DFT results

DFT-PBEsol gives O6 Sn1 Sr2 Ti1 (Fm3̄m, no. 225) (biaxial ε∥ = +2%, (001) plane) (remark: doubtful) a hole mass (harmonic mean over directions) of 1.118 m_e. DFT (LDA) gives epsilon-Cu₃Sn (Pmmn, no. 59) (biaxial ε∥ = +1.2%, (001) plane) a volume of 14 Å³/atom. Experiment gives unstrained Cu3Sn (Pmmn) a volume of 14.05 Å³/atom (diffraction). PW91 gives Sr2TaSnO6 (P4/mmm) (remark: doubtful: it includes the strain energy of another functional's geometry) an energy of formation of -2.6 eV/atom. MS2 predicts that 2H delafossite CuGaO₂ has an energy of formation of -1.3 eV/atom. PW91 predicts that AgScSb2O7 (I-4m2) (at 2.5 GPa) has a volume of 14 Å³/atom. rev-vdW-DF2 predicts that ordered W₀.₂₅Mo₀.₇₅S₀.₇₅Te₁.₂₅ (Pm, no. 6) (biaxial ε∥ = +1.6%, (001) plane) has a mean electron mass of 0.66 m_e. DFT (LDA) gives Li1 Na1 Se1 (P4/nmm, no. 129) a bulk modulus of 32 GPa. DFT-PBE predicts that Cu1 Si3 (P6̄m2, no. 187) (remark: without LO-TO splitting) has a top optical phonon of 233 cm-1. DFT-PBEsol predicts that Cs2 F6 Fe1 Na1 (Fm3̄m, no. 225) has a lowest optical phonon at the zone centre (negative if imaginary) of 76.61 cm⁻¹. DFT-PBE predicts that SrMn4Cu5Zn2 (P4/mbm) has a largest spin moment on one atom of 3.410 μB. MACE-MPA-0 (machine-learned potential) gives ordered Ba₀.₅Sr₀.₅O (R3̄m, no. 166) (biaxial ε∥ = -4.5%, (0001) plane) a volume of 18 Å³/atom. DFT (LDA) gives C15 ScAl2 (Fd-3m) an energy of formation of -0.5 eV/atom. Experimentally, it has a formation enthalpy of -141.6 kJ/mol (reaction calorimetry).